compound, space group, system, functional, result, measured
ZnMgGe2O6, R3, at the lattice parameters of MgZnSn2O6, PET-OMAD-S (machine-learned potential), VRH shear modulus G 40.81 GPa; Hill-averaged Young's modulus 85.67 GPa; C11 189.8 GPa; C12 68.19 GPa; C13 -22.96 GPa; C33 25.01 GPa, -
AlW2Nb, Fm-3m, -, SevenNet-l3i5 (machine-learned potential), VRH shear modulus G 70.41 GPa; Hill-averaged Young's modulus 194.9 GPa; C11 326.2 GPa; C12 256.7 GPa; C44 112.6 GPa; isotropic Poisson ratio (VRH) 0.384, -
V5WN6, C2/m, -, MACE-MPA-0 (machine-learned potential), VRH shear modulus G 107.3 GPa; Hill-averaged Young's modulus 285.8 GPa; isotropic Poisson ratio (VRH) 0.331; v_L (polycrystal) 7.321 km s⁻¹; transverse acoustic velocity v_T in polycrystalline form 3.677 km s⁻¹; Debye temperature (elastic) 587.9 K, -
InAl2Ga3N6, P31m, -, PET-OMat-S (machine-learned potential), VRH shear modulus G 103.5 GPa; Hill-averaged Young's modulus 257.0 GPa; C11 316.9 GPa; C12 107.1 GPa; C13 78.05 GPa; C33 333.7 GPa, -
InN, F-43m, -, PBE+D3(BJ), VRH shear modulus G 50.49 GPa; Hill-averaged Young's modulus 133.7 GPa; energy difference ΔE with respect to the wurtzite phase 9.73 meV/atom; isotropic Poisson ratio (VRH) 0.324; Vickers hardness (empirical model) 7.624 GPa; v_L (polycrystal) 5.386 km s⁻¹, InN (P63mc): Vickers hardness 11.2 GPa
InY2N3, P-3m1, -, PW91, VRH shear modulus G 85.53 GPa; Hill-averaged Young's modulus 216.4 GPa; C11 300.3 GPa; C12 92.92 GPa; C13 77.06 GPa, -
InSb2Ga3N6, P31m, -, PET-OMat-S (machine-learned potential), VRH shear modulus G 23.30 GPa; Hill-averaged Young's modulus 64.93 GPa; C11 217.2 GPa; C12 66.45 GPa; C13 46.72 GPa; C33 171.7 GPa, -
anatase titanium dioxide, -, -, PBEsol, VRH shear modulus G 57.37 GPa; Hill-averaged Young's modulus 156.4 GPa; C11 357.9 GPa; C12 153.7 GPa; C13 148.7 GPa, "TiO2 (phase not stated): shear modulus 112 GPa (298 K, isotropic average from single-crystal elastic constants), Young's modulus 287 GPa (single crystal)"
Mg3Hg3Se2Te4, P3m1, on the lattice of Cd3Hg3Se2Te4, PET-MAD-S 1.6 (machine-learned potential), VRH shear modulus G 14.03 GPa; Hill-averaged Young's modulus 37.20 GPa; C11 57.79 GPa; C12 26.39 GPa; C13 21.78 GPa; C33 64.88 GPa, -
VNb4C5, R-3m, -, PET-OMAD-S (machine-learned potential), VRH shear modulus G 150.2 GPa; Hill-averaged Young's modulus 381.0 GPa; C11 464.1 GPa; C12 163.9 GPa; C13 197.5 GPa; C33 424.5 GPa, -
niobium nitride (NbN), I41md, -, PBE, VRH shear modulus G 232.1 GPa; Hill-averaged Young's modulus 558.4 GPa; C11 687.1 GPa; C12 141.8 GPa; C13 139.4 GPa, "NbN (hexagonal epsilon-NbN, P63/mmc): shear modulus 200.5 GPa (ceramic, 300 K, ultrasonic interferometry); NbN (hexagonal): Young's modulus 480 GPa"
rock-salt PbSe, Fm-3m, -, rev-vdW-DF2, VRH shear modulus G 28.68 GPa; Hill-averaged Young's modulus 72.30 GPa; C11 129.8 GPa; C12 10.48 GPa; C44 16.72 GPa, "shear modulus 25.4 GPa, Young's modulus 64.8 GPa, C11 123.7 GPa (300 K), C12 19.7 GPa (rock salt, 77.4 K), C44 16 GPa (cubic)"
Heusler GaMnCo2, -, -, PET-OMat-S (machine-learned potential), VRH shear modulus G 101.4 GPa; Hill-averaged Young's modulus 260.0 GPa; C11 278.6 GPa; C12 158.4 GPa; C44 144.1 GPa; isotropic Poisson ratio (VRH) 0.282, -
InScO3, Cm, -, PBEsol, VRH shear modulus G 42.97 GPa; Hill-averaged Young's modulus 117.2 GPa; isotropic Poisson ratio (VRH) 0.364; v_L (polycrystal) 6.032 km s⁻¹; transverse acoustic velocity v_T in polycrystalline form 2.789 km s⁻¹, -
PdPt3Ge2Si2, Pm, -, SevenNet-l3i5 (machine-learned potential), VRH shear modulus G 27.82 GPa; Hill-averaged Young's modulus 78.32 GPa, -
Sn2AgIrHf2, R3m, -, PET-OMat-S+D3(BJ) (machine-learned potential), VRH shear modulus G 51.07 GPa; Hill-averaged Young's modulus 134.7 GPa; C11 198.1 GPa; C12 88.82 GPa; C13 85.92 GPa; C33 197.3 GPa, -